{"compound": "NbAlF8", "space_group": "Amm2, no. 38", "method": "DFT-PBEsol", "atomic volume [Å3/atom]": 14.2}
{"compound": "BaSrGa6AlIn", "space_group": "Imm2", "method": "DFT-r2SCAN", "atomic volume [Å3/atom]": 22.9}
{"compound": "Ti4MoNbSi2C8", "space_group": "Pm, no. 6", "method": "PET-OMat-S (machine-learned potential)", "atomic volume [Å3/atom]": 12.6}
{"compound": "Ta (tantalum metal)", "space_group": "Cccm, no. 66", "experiment": "Ta (P-421m): volume = 18.41 Å³/atom (diffraction)", "method": "DFT-PBEsol", "atomic volume [Å3/atom]": 18.1}